PBEsol run on Mg2NbPd3 in P4/mmm, +2% biaxial strain in the (100) plane, other dimensions held (remark: doubtful) finished: E_strain = 11.38 meV/atom
HSE06 run on GaSbS2 in P2/c finished: calculated band gap = 0.00 eV
PBEsol run on LaKSTe in R3m, No. 160 finished: maximum zone-centre vibrational frequency of the computational cell = 208.6 1/cm
r2SCAN run on Zn₃Al₂ intermetallic in I4/mmm, No. 139 finished: ρ_calc = 5.487 g/cc, mean distance to the closest neighbouring atom = 2.755 Å, lattice constant a = 2.773 Å, unit-cell parameter c = 19.69 Å, average distance from the Zn site to its 14 nearest neighbors = 2.933 Å
r2SCAN run on zinc blende beryllium sulphide, +1% biaxial strain in the (110) plane finished: frequency of the lowest Γ-point optical mode (negative values denote imaginary frequencies) = 536.8 1/cm, lattice thermal conductivity (κxx + κyy + κzz)/3 at 300 K = 136.5 W/mK, κl,avg (300 K, no isotope scattering) = 147.2 W/mK
r2SCAN+SOC run on In₄As₃Sb in P4̄m2, No. 115 finished: calculated band gap = 0.00 eV
WC run on calcium strontium arsenide CaSr₂As₂ in P3̄m1, No. 164 (remark: doubtful) finished: electron effective mass m* = 0.43 m_0
PBEsol run on Hf₆CNO in P312, No. 149, -3% uniaxial strain along [1-100] finished: calculated band gap = 0.00 eV
PET-OMAD-S (machine-learned potential) run on W₃TaC₂N₂ in P3m1, No. 156 finished: atomic volume = 10.4 Å3/atom
LDA run on lithium copper scandium sulfide LiCuSc₂S₄ in I4̄2m, No. 121 finished: second-order elastic constant C33 = 66.05 GPa, second-order elastic constant C44 = 13.83 GPa, VRH Poisson's ratio = 0.409, longitudinal sound speed in the polycrystalline material = 5.096 km s⁻¹, transverse acoustic velocity vT in polycrystalline form = 1.995 km s⁻¹, Debye characteristic temperature from elastic data = 246.2 K
PBEsol run on CaYIr2Ga in Imm2 finished: atomic volume = 19.7 Å3/atom
r2SCAN+SOC run on Mo₂W₄C₃Si₃ in P3m1, No. 156 finished: near-Fermi-level density of states (DOS, window half-width ≈ 0.4 eV) = 0.397 states/eV per atom
PBEsol run on Mg₆PtAg intermetallic in I4/mmm, No. 139 finished: bulk modulus K = 55 GPa
PET-MAD-S 1.6 (machine-learned potential) run on TaTiCSi in Pmm2, No. 25 finished: G_VRH = 65.86 GPa, Hill-averaged Young's modulus = 175.1 GPa, VRH Poisson's ratio = 0.330, longitudinal sound speed in the polycrystalline material = 5.669 km s⁻¹, transverse acoustic velocity vT in polycrystalline form = 2.858 km s⁻¹, Debye characteristic temperature from elastic data = 397.3 K
SG4 run on potassium gallium fluoride K₂GaF₅ in P4/mmm, No. 123 finished: electron effective mass m* = 0.63 m_0
HLE16 run on SrB₂PtO₆ in R3̄, No. 148, at 2 GPa finished: average ε∞ = 4.398, long-wavelength index of refraction (isotropic average) = 2.097, birefringence (ne − no) = -0.538
HSE03 run on MoAu intermetallic in Pmmn, No. 59, on the lattice of TaAu finished: near-Fermi-level density of states (DOS, window half-width ≈ 0.2 eV) = 0.632 states/eV per atom
SevenNet-l3i5+D3(BJ) (machine-learned potential) run on sodium tantalum bismuth oxide Na₂TaBiO₆ in R3, No. 146 finished: G_VRH = 53.90 GPa, Hill-averaged Young's modulus = 142.3 GPa, second-order elastic constant C11 = 233.2 GPa, second-order elastic constant C12 = 87.08 GPa, second-order elastic constant C13 = 94.19 GPa, second-order elastic constant C33 = 177.6 GPa
MACE-MPA-0 (machine-learned potential) run on cadmium lutetium nitride CdLu₃N in Pm3̄m, No. 221 finished: formation energy = -0.92 eV atom⁻¹
PBEsol run on AlIn₄AsSb₄ in R3m, No. 160 finished: bulk modulus K = 47 GPa
HSE06+BSE run on yttrium tungsten oxide Y₆WO₁₂ in R3̄, No. 148 finished: exciton binding energy (lowest direct state) = 1.120 eV, energy of the lowest optically active exciton = 4.111 eV, n(589 nm) with excitonic effects = 2.157
TASK run on cadmium silicon arsenide in I4̄2d, No. 122, on the lattice of ZnSiAs2 finished: calculated band gap = 2.09 eV [lab value: unstrained CdSiAs2 (I-42d): band gap 1.55 eV]
PBEsol run on barium silver oxide BaAgO₂ in P4/mmm, No. 123 finished: calculated band gap = 0.00 eV
r2SCAN run on wurtz-stannite Cu₂MgSiSe₄, +2.4% uniaxial strain along [010], other dimensions held finished: mean distance to the closest neighbouring atom = 2.372 Å, shortest Mg–neighbor distance in the first coordination shell = 2.581 Å, first-shell Mg bond distance (max.) = 2.624 Å
r2SCAN run on ScSr₂O₃H in I4mm, No. 107, on the lattice of Sr2AlO3H (remark: without LO-TO splitting) finished: highest optical phonon frequency at Γ = 1123 1/cm
HSEsol run on AlGaCdSTeSe₂ in P1, No. 1 (remark: doubtful: it includes the strain energy of another functional's geometry) finished: ΔH_mix relative to CdGaAlSSe₃ (P1) and CdGaAlSTe₃ (P1) = 7.722 meV/atom
PBEsol run on Ga₂BaS₂Se₂ in Cccm, No. 66 (remark: without LO-TO splitting) finished: highest optical phonon frequency at Γ = 363 1/cm
r2SCAN run on NaGeH in P2₁/m, No. 11 finished: ρ_calc = 3.048 g/cc, mean distance to the closest neighbouring atom = 1.859 Å, lattice constant a = 4.728 Å, b = 4.012 Å, unit-cell parameter c = 6.030 Å, β (conventional cell) = 113.0 degrees
OFR2 run on KCuSe in Cmcm finished: formation energy = -0.67 eV atom⁻¹
r2SCAN run on zinc-blende CdTe in F-43m finished: atomic volume = 35.3 Å3/atom [lab value: volume 34.01 Å³/atom (diffraction)]
TM run on LaRhNiZn intermetallic in R3m, No. 160 finished: formation energy = -0.39 eV atom⁻¹
PET-MAD-S 1.6+D3(BJ) (machine-learned potential) run on indium monosulfide in Pnnm, No. 58, +1.6% biaxial strain in the (001) plane finished: atomic volume = 24.5 Å3/atom [lab value: unstrained InS (Pnnm): volume 23.29 Å³/atom (diffraction)]